Y₃RhGa₃Ge₂ (No. 189) was studied in r²SCAN, where its stiffness matrix element C11 equals 154 GPa, its stiffness matrix element C12 equals 56.0 GPa, its stiffness matrix element C13 equals 63.7 GPa, its stiffness matrix element C33 equals 196 GPa and its stiffness matrix element C44 equals 87.7 GPa.

Within r2SCAN+U, CrMoF₆ (No. 148) is found to have a rate of change of the band gap with pressure of 16.7 meV/GPa, a theoretical derivative of the band gap with respect to ln V of -0.48 eV, a theoretical rate of change of the minimum vertical gap with the natural logarithm of volume of -1.12 eV, a slope of ln(magnetic moment) vs. ln(volume) of 0.00 and a bulk modulus of 28.9 GPa.

Within r²SCAN, CuNbS₃ (No. 62) is found to have a 3d-projected electron count per Cu site in the occupied bands of 9.6, a barycentre of the filled part of the Cu 3d band referenced to the valence band edge Ev of -2.58 eV, a 4d-projected electron count per Nb site in the occupied bands of 3.9, a 3p-projected electron count per S site in the occupied bands of 4.5 and a barycentre of the filled part of the S 3p band referenced to the valence band edge Ev of -3.16 eV.

Within r2SCAN+rVV10, Tl₃Cu₂SnBr₉ (No. 164) is found to have a Sn 5s-band center vs. EF (occupied states) of -6.97 eV, a 5p-projected electron count per Sn site in the occupied bands of 1.8, a 4p-projected electron count per Br site in the occupied bands of 5.4 and a Br 4p-band center vs. EF (occupied states) of -2.94 eV.

Within r²SCAN, D019 ZrNi₃ (No. 194) is found to have a first-neighbor distance r(Ni–Ni) of 2.45 angstrom and a shortest Zr–Ni bond length of 2.64 angstrom.

Within r²SCAN, Lu₃SbO₇ (No. 2) is found to have a mean Bader basin volume V_Bader of Lu of 11.9 Å^3, a mean Bader basin volume V_Bader of Sb of 9.0 Å^3 and a mean Bader basin volume V_Bader of O of 13.5 Å^3.

ZnFeIrO6 (P-31c) was studied in r²SCAN, where its average spin moment per Fe atom including induced moments equals 3.94 μB and its average spin moment per Ir atom including induced moments equals 2.39 μB.

Within r²SCAN, Hf₆NbSn₂ (No. 189) is found to have a Hf 5d partial density of states at the Fermi level per eV per Hf atom of 0.59, a Nb 4d partial density of states at the Fermi level per eV per Nb atom of 0.36, a Sn 5s partial density of states at the Fermi level per eV per Sn atom of 0.008 and a Sn 5p partial density of states at the Fermi level per eV per Sn atom of 0.14.

Within r2SCAN+U, Rb₄Np₃PuO₁₂ (No. 12) is found to have an energy above the convex hull of 50 meV per atom and a calculated density of 7.61 g cm⁻³.

Within r2SCAN+U, CrVMoO6 (P42nm) is found to have a stiffness matrix element C11 of 326 GPa, a stiffness matrix element C12 of 215 GPa, a stiffness matrix element C13 of 174 GPa, a stiffness matrix element C33 of 455 GPa, a stiffness matrix element C44 of 131 GPa and a stiffness matrix element C66 of 235 GPa.

Ba₂CuTeS₅ (No. 36) was studied in HSE, where its theoretical electronic band gap equals 1.1 eV.

Au₅ZnSb (No. 123) was studied in HSE, where its bandgap calculated with spin–orbit coupling (SOC) equals 0.00 eV.

KMgInAs₂ (No. 12) was studied in HSE, where its theoretical electronic band gap equals 1.3 eV.

Within r²SCAN, La₂Ni₂Ga (No. 15) is found to have an ε′(633 nm) of -0.59 and an imaginary relative permittivity (2nk) at 633 nm of 22.

Within r2SCAN+U, CaNiMnO(PO₄)₂ (No. 62) is found to have an energy above the convex hull of 22 meV per atom and a calculated density of 3.69 g cm⁻³.

La₂PtS (No. 166) was studied in r2SCAN+rVV10, where its unscreened Drude plasma frequency ħω_p equals 2.60 eV, its minimum Drude plasma frequency over polarization directions equals 1.88 eV, its lowest-energy plasmon equals 11.49 eV, its solar absorptance αs (opaque) equals 59 %, its daylight transmission at 10 nm thickness equals 74 % and its bandwidth of hyperbolic dispersion equals 0.00 eV.

Sr3Ni3Si7 (Amm2) was studied in r²SCAN, where its formation energy from the elements equals -0.5 eV atom⁻¹.

Na₆IrO₆(O₂) (No. 2) was studied in r²SCAN, where its magnetization equals 0.064 T and its spin polarization P at the Fermi energy equals 100 %.

W3Mn3B4 (Amm2) was studied in r²SCAN, where its bulk elastic modulus equals 273 GPa.

Within r2SCAN+rVV10, C₆H₁₈Cl₄P₂Si (No. 14) is found to have an energy above the convex hull of 3 meV per atom, a cohesive energy of the solid of 3.83 eV atom⁻¹ and a calculated density of 1.59 g cm⁻³.

Ti2NbB4 (Immm) was studied in r²SCAN, where its bulk elastic modulus equals 250 GPa.

TiW5Cr6 (Immm) was studied in r²SCAN, where its shortest W–Cr bond length equals 2.60 angstrom and its shortest Ti–Cr bond length equals 2.62 angstrom.

Within HSE, GeAs₂ (No. 55) is found to have a theoretical electronic band gap of 1.3 eV. In the lab, it shows a band gap of 1.06 eV.

Y₂Ag₅Zn₅ (No. 47) was studied in r²SCAN, where its stiffness matrix element C44 equals 38.3 GPa, its stiffness matrix element C55 equals 33.4 GPa and its stiffness matrix element C66 equals 33.1 GPa.